Simulation summary

Within DFT-r2SCAN, monoclinic ordered Zr0.5Ti0.5WSi2 (Pm) (-1.5% biaxial strain in the (001) plane) is found to have a theoretical band gap of 0.00 eV.

Experiment gives MgO (Fm-3m) a bulk modulus of 163 GPa (periclase, adiabatic). rock-salt magnesium oxide was studied in DFT (LDA), where its B_0 equals 173 GPa.

cubic ordered InP0.5As0.5 (F-43m) was studied in optB88-vdW, where its average volume per atom equals 28.3 A^3/atom.

Within DFT-PBE, monoclinic ordered W0.375Mo0.625N (Cm) (+1.5% uniaxial strain along [001]) is found to have an average volume per atom of 10.3 A^3/atom.

Within LDA+U, cubic perovskite RbMgF3 (Pm-3m) is found to have a total (electronic + ionic) dielectric constant of 5.8.

Within DFT-PBE, Co4GeSi3 (P21) (+1.5% uniaxial strain along [001]) is found to have a theoretical band gap of 0.00 eV.

Within DFT-PBE, tetragonal HfVSe4 (P4/mmm) is found to have a net magnetization of 0.33 Bohr magnetons per atom.

hexagonal Ta2NbP3 (P-6) was studied in PET-OMat-S (machine-learned potential), where its C44 equals 70.01 GPa and its Poisson's ratio (Voigt–Reuss–Hill average) equals 0.391.

Within DFT-PBEsol, WOS (Cmmm) (+2% uniaxial strain along [100]) is found to have a maximum distance from S to its first-shell neighbors of 2.369 angstrom and a mean transverse strain ε_trans of -0.423 %.

Within DFT-PBEsol, spinel cadmium aluminate (Fd-3m) (+1.6% uniaxial strain along [001], other dimensions held) (remark: without LO-TO splitting) is found to have a highest phonon wavenumber at q = 0 (without LO–TO splitting) of 748 cm⁻¹.

orthorhombic strontium stannate (Imma) (at 2.5 GPa) was studied in PBEsol+D3 (remark: doubtful: it includes the strain energy of another functional's geometry), where its enthalpy with the Pm-3m phase taken as zero equals -42.83 meV atom⁻¹.

Within PBE+D3(BJ), monoclinic ordered MoS0.75Se0.75Te0.5 (Pm) (-3% biaxial strain in the (001) plane) is found to have a maximum distance from Te to its first-shell neighbors of 2.703 angstrom and a strain along the (001) plane normal of 1.320 %.

SnC (P63mc) was studied in HSE06@PBE, where its theoretical direct gap E_g,dir equals 1.595 eV.

Ga3AlSb4 (P3m1) was studied in PBE+D3(BJ), where its average volume per atom equals 28.9 A^3/atom.

Within DFT-PBEsol, monoclinic ordered Na0.5Li0.5VO3 (C2/c) is found to have a min. V–1NN distance of 1.650 angstrom and a maximum distance from V to its first-shell neighbors of 1.790 angstrom.

cubic Pb2TiSnO6 (Fm-3m) was studied in HSEsol, where its theoretical band gap equals 4.10 eV.

tetragonal FeZnO2 (P4mm) was studied in rVV10, where its mean density of states in a window of roughly ±0.2 eV centred on E_F equals 0.559 states/eV per atom, its ⟨v_F⟩ equals 3.321 10⁵ m/s, its spin polarization around the Fermi energy equals -58.93 % and its maximum site-projected spin moment equals 2.619 μB.

Within r2SCAN+D3(BJ), InI (Cmcm) (+1.6% uniaxial strain along [010], other dimensions held) is found to have a theoretical band gap of 1.57 eV.

orthorhombic PtAgCuAl (Pmmm) (+3.6% uniaxial strain along [001], other dimensions held) was studied in PET-OMat-S (machine-learned potential), where its strain energy per atom equals 10.51 meV atom⁻¹ and its σ_uniaxial (tensile > 0) equals 6.008 GPa.

Within EAM (force field), MgAg2 (Fd-3m) is found to have an isotropic shear modulus μ (Hill approximation) of 27.38 GPa, a Young's modulus (Voigt–Reuss–Hill average) of 73.58 GPa, a C11 of 105.9 GPa, a C12 of 64.86 GPa, a C44 of 33.20 GPa and a Poisson's ratio (Voigt–Reuss–Hill average) of 0.344.

trigonal Al6PAs3Sb2 (P3m1) (at 2 GPa) was studied in DFT-r2SCAN, where its theoretical band gap equals 0.88 eV.

Within rigid-ion Morse (force field), tetragonal ordered Ge0.5Si0.5O2 (I-4) (remark: doubtful) is found to have a B_0 of 123 GPa.

Experimentally, Bi2Se2Te (alloy, R-3m) has a band gap of 0.25 eV (ARPES at 10-80 K). skippenite (Bi2Se2Te) was studied in B3LYP, where its theoretical band gap equals 1.35 eV.

In experiments on CoFe (Pm-3m), the volume is 11.66 Å³/atom (diffraction). cubic CoFe (Pm-3m) was studied in MACE-MPA-0 (machine-learned potential), where its average volume per atom equals 11.7 A^3/atom.